DFT results

According to DFT (r2SCAN), hexalithium uranate (Li6UO6) [R-3m, rhombohedral] (+3% biaxial strain in (0001), no Poisson relaxation) has a calculated min. direct gap of 2.371 eV.
According to DFT (PBEsol), FO4SeTl3 [I4/mcm, tetragonal] (-1.2% [001] uniaxial strain) has a volume of 18.3 Å³ per atom.
At the revTPSS level, C2S (Ca2SiO4) [P21/m, monoclinic] (remark: doubtful: it includes the strain energy of another functional's geometry) shows a formation energy per atom of -3.05 eV atom⁻¹. In experiments on Ca2SiO4 (β, P21/c), the formation enthalpy is -2308.5 kJ/mol (298 K).
According to vdW-DF3-opt1, laitakarite (Bi4Se3) [R-3m, rhombohedral] ((10-10)-plane biaxial strain: +2%) has a volume of 30.5 Å³ per atom. When unstrained Bi4Se3 (R-3m) is measured, the volume is 30.08 Å³/atom (diffraction).
According to DFT (PBEsol), In2Ti2O7 [C2/m] (+1% biaxial strain in the (001) plane) has a volume of 13.8 Å³ per atom.
At the PBEsol+U level, nickel monoxide (NiO) [R-3m, rhombohedral] (-0.75% [1-100] uniaxial strain) shows a volume of 8.6 Å³ per atom. In the lab, unstrained NiO (Fm-3m) shows a volume of 9.08 Å³/atom (diffraction).
At the DFT (PBEsol) level, the iron gallium silicide Fe3Ga2Si4 [Cmcm, orthorhombic] shows a lowest zone-center optical phonon frequency (negative if imaginary) of 107.6 cm^-1.
According to PBE0, Al2O3 [Pbcn] has a calculated min. direct gap of 8.299 eV. Experimentally, Al2O3 (α, R-3c) has a band gap of 8.7 eV (single crystal).
According to PET-OMAD-S (machine-learned potential), ordered LiCd0.5Mg0.5 [F-43m, cubic] has a GH of 14.89 GPa, a polycrystalline Young's modulus (Hill) of 38.68 GPa, an elastic stiffness c11 of 38.65 GPa, an elastic stiffness c12 of 28.73 GPa, an elastic stiffness c44 of 29.80 GPa and an isotropic Poisson ratio (VRH) of 0.299.
At the AM05 level, NbNi intermetallic [P4/mmm, tetragonal] shows a DOS within ~0.2 eV of EF of 0.918 states/eV per atom and an average band velocity magnitude at EF of 4.391 10⁵ m/s.
According to r2SCAN+rVV10, orthorhombic tin(II) selenide [Pnma, orthorhombic] has a harmonic mean of the directional hole effective masses of 0.316 m0. When SnSe (Pnma) is measured, the hole mass is 0.35 m_e (photoemission).
At the PBEsol+D3 level, indium (In) [I4/mmm, tetragonal] shows a volume of 24.6 Å³ per atom. In experiments on In (I4/mmm), the volume is 26.02 Å³/atom (diffraction).
At the DFT (r2SCAN) level, the yttrium titanium nitride YTi3N4 [P63/mmc, hexagonal] shows an elastic stiffness c33 of 497.0 GPa, an elastic stiffness c44 of 179.9 GPa, an isotropic Poisson ratio (VRH) of 0.222, an aggregate compressional wave velocity VP of 9.230 km/s, a transverse elastic wave velocity in the polycrystal of 5.519 km/s and a Debye characteristic temperature from elastic data of 830.1 K.
At the SevenNet-0 (machine-learned potential) level, the zirconium nickel silver silicide ZrNiAgSi2 [I-4m2, tetragonal] shows an elastic stiffness c11 of 160.9 GPa, an elastic stiffness c12 of 161.4 GPa, an elastic stiffness c13 of 125.9 GPa, an elastic stiffness c33 of 218.9 GPa and an elastic stiffness c44 of 34.90 GPa.
According to hybrid DFT (HSE06), Tl2PbBr4 [C2/m] (-2.4% uniaxial strain along [100]) has a calculated energy gap of 2.95 eV.
At the hybrid DFT (HSE06) level, C32H16B2Co2O8 [P-1] shows a calculated min. direct gap of 2.717 eV.
At the DFT (PBEsol) level, MnCo2Ga3 [P4/mmm] (at 4 GPa) shows a cell parameter a of 2.760 Å, a cell length c of 9.159 Å, a density ρ of 9.091 g cm⁻³, a ⟨dNN⟩ of 2.460 Å, a d_min(Ga–first shell) of 2.439 Å and a longest Ga bond length in the first coordination shell of 2.939 Å.
According to hybrid DFT (HSE06), CsNaBi2Ti4O12 [Amm2] has a longest Na bond length in the first coordination shell of 2.649 Å.
According to SevenNet-l3i5 (machine-learned potential), Al4CN2O [I-42m] has an elastic stiffness c44 of 120.1 GPa, an isotropic Poisson ratio (VRH) of 0.283, an aggregate compressional wave velocity VP of 9.670 km/s, a transverse elastic wave velocity in the polycrystal of 5.323 km/s and a Debye characteristic temperature from elastic data of 792.6 K.
At the hybrid DFT (HSE06) level, In7P2As4Sb [R3m] shows a calculated energy gap of 0.00 eV.
According to MEAM (force field), D022 VPt3 [I4/mmm] (+1.2% biaxial strain in the (001) plane) has a volume of 14.7 Å³ per atom. Experimentally, unstrained VPt3 (I4/mmm) has a volume of 14.58 Å³/atom (diffraction).
According to r2SCAN-L, Pt3TeSe5 [R3] has a DOS within ~0.2 eV of EF of 0.222 states/eV per atom.
At the PET-MAD-S 1.6 (machine-learned potential) level, rock-salt aluminum nitride (-1% [110] uniaxial strain) shows a volume of 8.2 Å³ per atom. Experimentally, unstrained AlN (P63mc) has a volume of 10.43 Å³/atom (diffraction).
At the DFT (r2SCAN) level, the magnesium aluminum vanadium oxide Mg2AlVO6 [R3, rhombohedral] shows a harmonic mean of the directional hole effective masses of 1.384 m0.